C12H6N18ORb2 (C2/c): calculated and measured properties

Volume
- experiment: 13.28 Å³/atom (diffraction)
- calculated, r2SCAN+rVV10: 12.75 Å³/atom